lead bismuth selenide (Pb₇Bi₄Se₁₃) (space group C2/m, No. 12), uniaxially strained by +0.5% along [100] | DFT-PBEsol | volume: 28.6 Å³ per atom [experimental value: unstrained Pb7Bi4Se13 (C2/m): volume = 28.43 Å³/atom (100 K, diffraction)]
iridium cobalt germanide (IrCoGe) (space group P6₃/mmc, No. 194), at 12 GPa | DFT-PBEsol | volume: 12.1 Å³ per atom
Ti₂SeS (space group Imm2, No. 44), (100) plane strained biaxially by +1.5% | DFT-PBE | volume: 16.4 Å³ per atom
W-Pt compound WPt₃ (space group I4/mmm, No. 139), (001) plane strained biaxially by -2.25% | DFT-PBE | volume: 15.2 Å³ per atom
Ti-W compound TiW₃ (space group C2/m, No. 12), uniaxially strained by -2% along [010] | EAM (force field) | volume: 16.1 Å³ per atom
8H-zinc monosulfide (space group P6₃mc, No. 186), uniaxially strained by +1.5% along [0001] | Stillinger-Weber (force field) | volume: 19.8 Å³ per atom [experimental value: unstrained ZnS (8-layer polytype, P63mc): volume = 19.71 Å³/atom (diffraction)]
Ca4Bi2O (space group I4/mmm) | PET-OMat-S (machine-learned potential) | volume: 27.0 Å³ per atom
hafnium zirconium titanium nitride (HfZr₂TiN₄) (space group C2/m, No. 12) | DFT-r2SCAN | volume: 11.3 Å³ per atom